Computed values

Crystal, Symmetry, System, experiment, Functional, Remark, Result
CdI2-type hafnium(IV) selenide, -, -, -, optB88-vdW, without LO-TO splitting, highest phonon wavenumber at q = 0 (without LO–TO splitting) 212 cm-1
4H-zinc(II) sulfide, -, -, "volume = 19.81 Å³/atom (4-layer polytype, diffraction)", DFT-LDA, -, mean atomic volume 18.7 Å3/atom
LiPd₃, Pm-3m, -, -, PET-OMAD-S (machine-learned potential), without LO-TO splitting, highest phonon wavenumber at q = 0 (without LO–TO splitting) 366 cm-1
HfSe₆SnZr, -, two-dimensional crystal, -, HSEsol, -, theoretical band gap 0.70 eV
AsCd₂I, P3m1, "+1.5% shear, axes [0001] and [1-100]", -, PBE+D3(BJ), -, E(ε) − E(0) 0.046 meV/atom; τ 0.029 GPa
B₃Co₄, C2/c, +3% [010] uniaxial strain, -, PET-OMat-S (machine-learned potential), -, mean atomic volume 8.4 Å3/atom
tungsten disulphide, P6₃/mmc, biaxially strained by -2% in the (0001) plane, -, GFN1-xTB (tight binding), -, E(ε) − E(0) 10.64 meV/atom; average in-plane stress (tensile positive) -5.171 GPa
orthorhombic magnesium silicon nitride, Pna2₁, biaxially strained by +1% in the (010) plane, -, DFT (PBEsol), -, conduction-band effective mass 0.35 mₑ
CrN₃Ti₂, C2/c, -, -, MACE-MPA-0 (machine-learned potential), -, compression modulus 233 GPa
Al₂C₄Ti₃V₃, P3m1, at the lattice parameters of Ti₃Ta₃Al₂C₄, -, DFT (PBE), -, mean density of states in a window of roughly ±0.4 eV centred on EF 0.533 states/eV per atom
TaNbB2, Cc, -, -, PET-OMat-S (machine-learned potential), -, compression modulus 269 GPa
B2 CdGd, -, at the lattice parameters of CaCd, -, PET-OMat-S (machine-learned potential), without LO-TO splitting, highest phonon wavenumber at q = 0 (without LO–TO splitting) 94 cm-1
TiSe2, Pca21, at 2 GPa, -, SevenNet-0 (machine-learned potential), -, enthalpy difference with respect to the P42/nmc structure -54.31 meV/atom
gallium monosulfide, P6₃mc, -, GaS (P63/mmc): volume = 21.57 Å³/atom (diffraction), SevenNet-0+D3(BJ) (machine-learned potential), -, mean atomic volume 21.5 Å3/atom
Al₂As₅In₄Sb, Cm, biaxially strained by -2% in the (100) plane, -, HSE06 hybrid DFT, -, theoretical Eg^dir 0.979 eV
Nb₂Zr, Fd-3m, -, -, PET-OMat-S (machine-learned potential), -, vL (polycrystal) 4.585 km/s; aggregate shear-wave velocity VS 1.640 km/s; Debye characteristic temperature from elastic data 203.2 K